| compound | symmetry | system | functional | remark | result | lab value |
|---|---|---|---|---|---|---|
| tetragonal NbHfCN | P4/mmm, no. 123 | - | rSCAN | - | calculated bandgap 0.0 eV | - |
| LaPd2Ge2 | I4/mmm | -1.5% uniaxial strain along [001] | DFT (r2SCAN) | - | average transverse strain 0.586 % | - |
| InSbTe3 | Cm | at 0.5 GPa | PBE0 | - | calculated bandgap 1.1 eV | - |
| W3MoSi8 | P2/m | -1.2% biaxial strain in the (010) plane | MACE-MPA-0 (machine-learned potential) | - | strain energy per atom 8.725 meV atom⁻¹; mean biaxial stress (tension positive) -8.820 GPa | - |
| BN | Fmm2 | - | HSE06@PBE | - | calculated smallest direct gap 5.928 eV | BN (hexagonal (layered), P63/mmc): smallest direct gap 6.42 eV (film, 300 K, photocurrent excitation spectroscopy) |
| anatase-type SnO<sub>2</sub> | - | -1.5% equibiaxial strain in (100) | GW (G0W0@PBE) | - | calculated smallest direct gap 3.807 eV | unstrained SnO2 (rutile, P42/mnm): band gap 3.8 eV (powder, UV-vis-NIR diffuse reflectance) |
| hexagonal ReSrH<sub>9</sub> | P6<sub>3</sub>/mmc, no. 194 | - | DFT-PBEsol | - | enthalpy of formation -0.3 eV/atom | - |
| trigonal SnSSe | P3m1, no. 156 | +0.8% equibiaxial strain in (0001) | PBE+D3(BJ) | - | calculated bandgap 0.5 eV | SnSSe (alloy, P-3m1): band gap 1.59 eV (nanostructure, diffuse reflectance) |
| monoclinic SnGe<sub>2</sub>SiO<sub>8</sub> | C2, no. 5 | -3% equibiaxial strain in (100) | SevenNet-0 (machine-learned potential) | - | strain energy per atom 3.401 meV atom⁻¹; mean biaxial stress (tension positive) -1.139 GPa | - |
| orthorhombic Na<sub>3</sub>Sb | Pmm2, no. 25 | - | PBE+D3 | doubtful | density of states within about 0.2 eV of the Fermi energy 0.228 states/eV per atom; average Fermi velocity 6.577 10⁵ m/s | - |
| cubic perovskite CdCsF₃ | - | - | DFT-PBEsol | - | bulk modulus B 64 GPa | bulk modulus 63.31 GPa (cubic perovskite, 298 K, adiabatic, from single-crystal elastic constants, ultrasonic pulse) |
| rhombohedral LaKO<sub>2</sub> | R-3m, no. 166 | - | DFT-PBE | - | enthalpy of formation -2.7 eV/atom | - |
| cubic ordered GaAs<sub>0.75</sub>P<sub>0.25</sub> | P-43m, no. 215 | - | DFT-PBE | without LO-TO splitting | highest Γ-point phonon frequency 322 cm^-1 | - |
| tetragonal InLiO<sub>2</sub> | - | - | DFT-PBEsol | - | cell parameter a 4.334 angstrom; lattice parameter c 9.285 angstrom; crystallographic density D<sub>x</sub> 5.856 g/cm^3; mean nearest-neighbor separation 2.172 angstrom; shortest center-to-vertex distance in the O coordination polyhedron 2.172 angstrom; largest O–ligand distance in the first coordination shell 2.177 angstrom | a = 4.3, c = 9.32 Å (tetragonal α-LiFeO2 structure) |
| monoclinic Al<sub>2</sub>Sc<sub>3</sub>YN<sub>6</sub> | C2, no. 5 | +2% biaxial strain in (001), no Poisson relaxation | MACE-MPA-0 (machine-learned potential) | - | strain energy per atom 13.25 meV atom⁻¹; mean biaxial stress (tension positive) 9.080 GPa | - |
| trigonal Cd<sub>2</sub>PI | P3m1, no. 156 | uniaxially strained by +3% along [11-20], zero transverse strain | MACE-MPA-0 (machine-learned potential) | - | softest optical mode frequency at q = 0 (negative if unstable) 30.57 cm^-1 | - |
| trigonal ZnHgCd<sub>2</sub>S<sub>4</sub> | P3m1, no. 156 | P3m1 ordering, 40% unlike pairs | Stillinger-Weber (force field) | - | relative energy taking the P3m1 atomic ordering with 20% unlike-species pairs as zero 1.173 meV atom⁻¹ | - |
| tetragonal Ru<sub>2</sub>NbMo | I4/mmm, no. 139 | +1.8% shear, axes [001] and [110] | DFT (r2SCAN) | - | density of states within about 0.2 eV of the Fermi energy 1.164 states/eV per atom; average Fermi velocity 4.490 10⁵ m/s; strain energy per atom 1.570 meV atom⁻¹; shear stress τ 1.837 GPa | - |
| HfNb3N4 | P-6m2 | -2.25% biaxial strain in the (10-10) plane | DFT-PBEsol | - | density of states within about 0.2 eV of the Fermi energy 0.200 states/eV per atom; strain energy per atom 24.88 meV atom⁻¹; mean biaxial stress (tension positive) -16.73 GPa | - |
| PtPdSi2 | Pmc21 | -2% uniaxial strain along [001] | PET-MAD-S 1.6 (machine-learned potential) | - | strain energy per atom 2.860 meV atom⁻¹; applied uniaxial stress (σ > 0 for tension) -3.120 GPa | - |
| monoclinic NiCo<sub>2</sub>FeB<sub>2</sub> | Cm, no. 8 | +2% equibiaxial strain in (010) | DFT (LDA) | - | spin polarization near E<sub>F</sub> -43.65 %; maximum site-projected spin moment 1.784 Bohr magnetons | - |
| monoclinic ordered Ga<sub>0.75</sub>Al<sub>0.25</sub>N | Pm, no. 6 | +4.5% shear, axes [010] and [001] | DFT-PBEsol | - | average electron effective mass 0.21 m_e | - |
| orthorhombic PtSi | Pnma, no. 62 | -3.6% equibiaxial strain in (001) | DFT-PBEsol | doubtful: the k-mesh, or the interpolation on it, may be too coarse | density of states within about 0.2 eV of the Fermi energy 0.246 states/eV per atom | - |
| tetragonal Ru<sub>2</sub>SrBaO<sub>6</sub> | P4/mmm, no. 123 | -3% equibiaxial strain in (001) | DFT-PBE | - | cell parameter a 3.890 angstrom; lattice parameter c 8.246 angstrom; crystallographic density D<sub>x</sub> 6.960 g/cm^3; mean nearest-neighbor separation 2.130 angstrom; shortest center-to-vertex distance in the Sr coordination polyhedron 2.751 angstrom; largest Sr–ligand distance in the first coordination shell 2.782 angstrom | - |
| monoclinic Bi<sub>4</sub>ZnMgO<sub>12</sub> | Pm, no. 6 | -1.6% equibiaxial strain in (001) | HSE03 | - | calculated bandgap 0.7 eV | - |
| ZrTiFe2H2 | Amm2 | - | PBE+rVV10L | - | density of states within about 0.2 eV of the Fermi energy 0.764 states/eV per atom; spin polarization near E<sub>F</sub> -17.67 %; maximum site-projected spin moment 0.394 Bohr magnetons | - |
| transjordanite (Ni<sub>2</sub>P) | - | ε_[0001] = -3.6%, uniaxial | DFT (r2SCAN) | - | density of states within about 0.2 eV of the Fermi energy 0.547 states/eV per atom; applied uniaxial stress (σ > 0 for tension) -5.440 GPa | - |
| Sc3InAl2N6 | Cm | +1.5% biaxial strain in the (001) plane, other dimensions held | r2SCAN+D3(BJ) | - | average electron effective mass 0.51 m_e | - |
| trigonal Ga<sub>3</sub>NAsSb | P3m1, no. 156 | - | PET-MAD-S 1.6 (machine-learned potential) | without LO-TO splitting | highest Γ-point phonon frequency 617 cm^-1 | - |
| trigonal WNbSe<sub>2</sub>Te<sub>2</sub> | P3m1, no. 156 | -3% equibiaxial strain in (0001) | PBE+D3(BJ) | - | atomic volume 21 Å^3/atom | - |
| GeTe | - | sheet | DFT-PBE | - | calculated smallest direct gap 0.922 eV | - |
| cubic LaCd<sub>4</sub>Ba | F-43m, no. 216 | - | DFT-PBEsol | - | enthalpy of formation -0.3 eV/atom | - |